{"compound": "Hg2SSe", "space_group": "P3m1", "system": "-1.2% biaxial strain in the (0001) plane", "method": "PET-MAD-S 1.6 (machine-learned potential)", "remark": "without LO-TO splitting", "highest-frequency Γ mode without LO–TO splitting [cm^-1]": 247}
{"compound": "PbCdSeTe", "space_group": "R3m", "system": "at 4 GPa", "method": "PET-OMat-S (machine-learned potential)", "remark": "without LO-TO splitting", "highest-frequency Γ mode without LO–TO splitting [cm^-1]": 149}
{"compound": "B₄AlNAs₄", "space_group": "No. 160", "method": "GFN1-xTB (tight binding)", "remark": "without LO-TO splitting", "highest-frequency Γ mode without LO–TO splitting [cm^-1]": 828}
{"compound": "GeSi₂", "space_group": "No. 44", "system": "under biaxial strain of -0.8% in the (001) plane", "method": "Tersoff (force field)", "remark": "without LO-TO splitting", "highest-frequency Γ mode without LO–TO splitting [cm^-1]": 520}
{"compound": "CdF₂", "system": "2D sheet", "method": "PET-OMat-S (machine-learned potential)", "remark": "without LO-TO splitting", "highest-frequency Γ mode without LO–TO splitting [cm^-1]": 294}
{"compound": "TiZrHf₂O₈", "space_group": "No. 21", "system": "+1.5% biaxial (001) strain at constant perpendicular cell length", "method": "DFT-PBEsol", "remark": "without LO-TO splitting", "highest-frequency Γ mode without LO–TO splitting [cm^-1]": 790}
{"compound": "zinc-blende GaSb", "method": "DFT-r2SCAN", "remark": "without LO-TO splitting", "highest-frequency Γ mode without LO–TO splitting [cm^-1]": 223, "observed": "highest zone-centre phonon 225.6 cm⁻¹ (zinc blende, Raman scattering)"}
{"compound": "MoSe₂", "system": "2D sheet", "method": "DFT-PBEsol", "remark": "without LO-TO splitting", "highest-frequency Γ mode without LO–TO splitting [cm^-1]": 356}
{"compound": "PdPtTa₆", "space_group": "No. 123", "method": "PET-OMat-S (machine-learned potential)", "remark": "without LO-TO splitting", "highest-frequency Γ mode without LO–TO splitting [cm^-1]": 178}
{"compound": "ZnCdCaS₃", "space_group": "No. 156", "method": "MACE-MPA-0 (machine-learned potential)", "remark": "without LO-TO splitting", "highest-frequency Γ mode without LO–TO splitting [cm^-1]": 313}
{"compound": "Hf₂PbBaO₆", "space_group": "No. 123", "method": "SevenNet-0 (machine-learned potential)", "remark": "without LO-TO splitting", "highest-frequency Γ mode without LO–TO splitting [cm^-1]": 730}
{"compound": "ZnCdTe₂", "space_group": "No. 115", "method": "bond-order (force field)", "remark": "without LO-TO splitting", "highest-frequency Γ mode without LO–TO splitting [cm^-1]": 236}
{"compound": "FeSeS", "space_group": "Pmn21", "system": "+2.4% biaxial strain in the (100) plane, other dimensions held", "method": "PET-OMAD-S (machine-learned potential)", "remark": "without LO-TO splitting", "highest-frequency Γ mode without LO–TO splitting [cm^-1]": 360}
{"compound": "W₂HfN₃", "space_group": "No. 164", "method": "MACE-MPA-0 (machine-learned potential)", "remark": "doubtful: it relaxed to a cell whose proportions differ from the given one's by over 8%; without LO-TO splitting", "highest-frequency Γ mode without LO–TO splitting [cm^-1]": 514}
{"compound": "AlGaPSb", "space_group": "No. 160", "system": "under biaxial strain of +2% in the (0001) plane", "method": "DFT-PBE", "remark": "without LO-TO splitting", "highest-frequency Γ mode without LO–TO splitting [cm^-1]": 337}
{"compound": "RuMo", "space_group": "No. 123", "method": "PET-OMat-S (machine-learned potential)", "remark": "without LO-TO splitting", "highest-frequency Γ mode without LO–TO splitting [cm^-1]": 199}